Computed values

[BEEF-vdW] NaFeO2 (space group Pna21): lattice constant a = 5.766 Å, lattice constant b = 7.115 Å, lattice constant c = 5.467 Å [observed: a = 5.672, b = 7.136, c = 5.377 Å (diffraction, on the paper's own axes)]
[DFT-PBEsol] L21 Ni2NbAl: lattice constant a = 5.927 Å [observed: a = 5.97 Å]
[DFT (r2SCAN)] orthorhombic LaFeO3: lattice constant a = 5.581 Å, lattice constant b = 7.861 Å, lattice constant c = 5.553 Å [observed: a = 3.92 Å (perovskite, on the paper's own axes)]
[BLYP] La4InSbS9 (space group P41212): lattice constant a = 10.716 Å, lattice constant c = 28.952 Å [observed: a = 10.273, c = 28.312 Å (293 K, diffraction)]
[r2SCANh] LiSrAlF6 (space group P-31c): lattice constant a = 5.050 Å, lattice constant c = 10.278 Å [observed: a = 5.084, c = 10.21 Å (LiCaAlF6 type)]
[vdW-DF-cx] cubic Laves phase ZrCr2: lattice constant a = 7.060 Å [observed: a = 7.215 Å (diffraction)]
[r2SCAN0] MnI2 (space group P-3m1): lattice constant a = 4.171 Å, lattice constant c = 7.138 Å [observed: a = 4.16 Å]
[PBE+D3] orthorhombic SiS2: lattice constant a = 5.407 Å, lattice constant b = 9.565 Å, lattice constant c = 5.527 Å [observed: a = 5.564 Å (structure determination, on the paper's own axes)]
[PBE0] spinel Ni3S4: lattice constant a = 9.614 Å [observed: a = 9.48 Å]
[BLYP] cubic CsPbCl3 (space group Pm-3m, no. 221): lattice constant a = 5.845 Å [observed: a = 5.605 Å (cubic)]
[r2SCAN-L] hexagonal GaS: lattice constant a = 3.606 Å, lattice constant c = 16.305 Å [observed: a = 3.587, c = 15.492 Å (quoted experimental value)]
[B3LYP] SrCd2Sb2 (space group P-3m1, no. 164): lattice constant a = 4.826 Å, lattice constant c = 8.028 Å [observed: a = 4.709, c = 7.822 Å (diffraction)]
[revPBE] rhombohedral LaAlO3 (space group R-3c): lattice constant a = 5.447 Å, lattice constant c = 13.273 Å [observed: a = 3.79 Å (rhombohedrally distorted perovskite, pseudo-cubic cell)]
[DFT (LDA)] CuCrO2 (space group R-3m): lattice constant a = 2.808 Å, lattice constant c = 17.308 Å [observed: a = 2.968, c = 17.002 Å (mcconnellite, powder, electric kiln fired, XRD)]
[MS2] ilmenite NaBiO3 (space group R-3, no. 148): lattice constant a = 5.586 Å, lattice constant c = 15.923 Å [observed: a = 5.56, c = 16.02 Å (diffraction)]
[DFT-PBEsol] MnSO4 (space group Cmcm, no. 63): lattice constant a = 5.282 Å, lattice constant b = 8.076 Å, lattice constant c = 6.739 Å [observed: a = 5.267, b = 8.046, c = 6.848 Å (diffraction, on the paper's own axes)]
[DFT-PBEsol] LaIn3 (space group Pm-3m, no. 221): lattice constant a = 4.704 Å [observed: a = 4.732 Å]
[vdW-DF2] CsBiGeS4 (space group P21/c, no. 14): lattice constant a = 6.906 Å, lattice constant b = 7.187 Å, lattice constant c = 19.695 Å, cell angle β = 112.89 degrees
[DFT (r2SCAN)] CsCl-type TmCd (space group Pm-3m, no. 221): lattice constant a = 3.668 Å [observed: a = 3.645 Å (diffraction)]
[hybrid DFT (HSE06)] SrGa2S4 (space group Fddd, no. 70): lattice constant a = 12.263 Å, lattice constant b = 20.624 Å, lattice constant c = 21.113 Å [observed: a = 12.222, b = 20.501, c = 20.843 Å (orthorhombic layered, single crystal, 293 K, Fddd setting, single-crystal XRD, on the paper's own axes)]
[optB86b-vdW] wurtzite AlN: lattice constant a = 3.121 Å, lattice constant c = 5.004 Å [observed: a = 3.111, c = 4.979 Å (wurtzite)]
[r2SCAN+rVV10] ZnAs (space group Pbca, no. 61): lattice constant a = 5.649 Å, lattice constant b = 7.212 Å, lattice constant c = 7.523 Å [observed: a = 5.677, b = 7.28, c = 7.559 Å (X-ray diffraction, on the paper's own axes)]
[PBE+D3] La4Cu6MnS10 (space group P-1, no. 2) (remark: D3 may have made this false): lattice constant a = 6.460 Å, lattice constant b = 7.246 Å, lattice constant c = 8.738 Å, cell angle α = 83.30 degrees, cell angle β = 74.32 degrees, cell angle γ = 89.89 degrees
[r2SCAN+rVV10] pyrochlore La2Hf2O7 (space group Fd-3m): lattice constant a = 10.745 Å [observed: a = 10.77 Å (pyrochlore)]
[DFT-PBE] Re4Si7 (space group Cm, no. 8): lattice constant a = 23.270 Å, lattice constant b = 3.157 Å, lattice constant c = 8.340 Å
[BEEF-vdW] cotunnite-type BaI2: lattice constant a = 9.072 Å, lattice constant b = 5.459 Å, lattice constant c = 10.913 Å [observed: a = 8.922, b = 5.304, c = 10.695 Å (diffraction, on the paper's own axes)]
[DFT-PBEsol] Na2CdGe2Se6 (space group Cc, no. 9): lattice constant a = 7.582 Å, lattice constant b = 13.247 Å, lattice constant c = 12.075 Å, cell angle β = 99.07 degrees
[hybrid DFT (HSE06)] spinel Na2WO4: lattice constant a = 9.148 Å [observed: a = 9.13 Å (298 K, time-of-flight neutron powder diffraction)]
[rev-vdW-DF2] Co2Al5 (space group P63/mmc, no. 194): lattice constant a = 7.649 Å, lattice constant c = 7.557 Å [observed: a = 7.656, c = 7.593 Å (D8_11)]
[DFT-PBE] RbBiGeS4 (space group P21/c, no. 14): lattice constant a = 6.736 Å, lattice constant b = 6.963 Å, lattice constant c = 18.303 Å, cell angle β = 107.61 degrees
[DFT (r2SCAN)] bcc W: lattice constant a = 3.169 Å [observed: a = 3.165 Å (bcc, 298 K)]
[r2SCANh] InSb-I: lattice constant a = 6.533 Å [observed: a = 6.478 Å (300 K)]